Simulation summary

- ZnCdSSe (No. 25), $\mathrm{Ag_{Cd}}$, on 1 of 8 sublattice sites: DFT (PBE) (remark: doubtful: the moment doesn't fit the electron count, so bands are partly filled on this k-mesh) theoretical widest band gap in the vicinity of the Fermi level 0.727 eV, theoretical highest occupied to lowest unoccupied eigenvalue gap 0.000 eV; vs lab value: Cd0.5Zn0.5S0.5Se0.5 (wurtzite, P63mc): band gap = 2.43 eV (film, 300 K, optical transmission)